First-principles data

## B₆Nb₂Zr (space group P6/mmm)
r2SCAN results
volume per atom: 9.6 Å³ per atom

## NaPS₃ (space group Cc)
r2SCAN results
density ρ: 2.05 g cm⁻³
atomisation energy per atom: 3.35 eV per atom

## YbCuGa3 (space group C2/m)
r2SCAN results
net magnetization: 0.00 μB/atom

## Cl₆LiTl₂Y (space group Fm3̄m)
r2SCAN+rVV10 results
volume per atom: 26.2 Å³ per atom

## lawrencite (FeCl2) (space group R-3m)
r2SCAN results
volume per atom: 22.4 Å³ per atom
measured: volume = 21.91 Å³/atom (diffraction)

## TmPdGe (space group Imm2)
PBE results
volume per atom: 19.2 Å³ per atom

## BaMg2Si2 (space group I4/mmm)
PBE results
density ρ: 3.35 g cm⁻³
ΔE vs. competing phases: -8 meV/atom
atomisation energy per atom: 3.15 eV per atom
DOS at the Fermi level: 0.24 per eV per atom

## CaCo₂O₄ (space group P2/m), spin-restricted
r2SCAN+U results
volume per atom: 10.6 Å³ per atom

## CrCsF₆Ni (space group Imma)
r2SCAN+U results
remark: the magnetic order is undecided
net magnetization: 0.00 μB/atom

## CsCdP (space group P63/mmc)
r2SCAN results
enthalpy of formation: -0.46 eV per atom

## EuGaPd (space group Pnma)
r2SCAN results
net magnetization: 0.00 μB/atom

## CsCo2Bi2 (space group I4/mmm)
r2SCAN results
enthalpy of formation: 0.11 eV per atom